Task: estimate the GGA-PBEsol result for YB6 (space group Pm-3m) (at 10 GPa).
Answer: room-temperature resistivity 31 μΩ cm
Measurements on YB6 (Pm-3m) at ambient pressure find a resistivity of 40.5 μΩ cm (polycrystal, 295 K).

Task: estimate the GGA-PBEsol result for CsCl-type RuTi (+3% biaxial strain in the (110) plane).
Answer: room-temperature resistivity 6 μΩ cm

Q: What does r2SCAN meta-GGA give for beta-CuPd?
A: The room-temperature resistivity is 4 μΩ cm.
In the lab, it shows a resistivity of 5.48 μΩ cm (polycrystal, 295 K, resistometry).

Q: What does GGA-PBEsol give for tr3-CaSi₂ (+1.2% uniaxial strain along [11-20])?
A: The room-temperature resistivity is 33 μΩ cm.
Measurements on unstrained CaSi2 (3-layer polytype, R-3m) find a resistivity of 33.2 μΩ cm (polycrystal, 273 K).

Q: What does GGA-PBEsol give for face-centered cubic Ir (at 7.5 GPa)?
A: The room-temperature resistivity is 4 μΩ cm.
Experiment gives Ir (fcc, Fm-3m) at ambient pressure a resistivity of 5.3 μΩ cm (273 K).

Task: estimate the GGA-PBEsol result for WMo2 (space group I4/mmm) (on the lattice of TiMo2).
Answer: room-temperature resistivity 6 μΩ cm

Q: What does r2SCAN meta-GGA give for hcp Lu?
A: The room-temperature resistivity is 51 μΩ cm.
In experiments on it, the resistivity is 58.2 μΩ cm (hcp, 298 K).

Q: What does GGA-PBEsol give for CsCl-type AgLi?
A: The room-temperature resistivity is 7 μΩ cm.

Q: What does GGA-PBEsol give for purple plague (AuAl2) (space group Fm-3m)?
A: The room-temperature resistivity is 6 μΩ cm.
In the lab, it shows a resistivity of 8 μΩ cm (295 K, quoted from Jan et al.).

Q: What does r2SCAN meta-GGA give for rocksalt NZr?
A: The room-temperature resistivity is 15 μΩ cm.
In experiments on NZr (Fm-3m), the resistivity is 13.6 μΩ cm (NaCl type, 298 K).

Task: estimate the GGA-PBEsol result for SrSi2 (space group P-3m1).
Answer: room-temperature resistivity 23 μΩ cm

Q: What does GGA-PBEsol give for SiSr (space group Cmcm, orthorhombic)?
A: The room-temperature resistivity is 38 μΩ cm.

Q: What does r2SCAN meta-GGA give for AgRu₃ (space group I4/mmm, tetragonal)?
A: The room-temperature resistivity is 30 μΩ cm.

Task: estimate the GGA-PBEsol result for AlCuTi₂ (space group P4mm, tetragonal).
Answer: room-temperature resistivity 58 μΩ cm

Q: What does GGA-PBEsol give for AlB2-type YB2 (space group P6/mmm)?
A: The room-temperature resistivity is 13 μΩ cm.
When YB2 (P6/mmm) is measured, the resistivity is 39 μΩ cm (300 K).

Task: estimate the GGA-PBEsol result for AlB2-type B₂Hf (space group P6/mmm, hexagonal) (at 10 GPa) (remark: doubtful).
Answer: room-temperature resistivity 4 μΩ cm
In experiments on B2Hf (P6/mmm) at ambient pressure, the resistivity is 8.8 μΩ cm (293 K).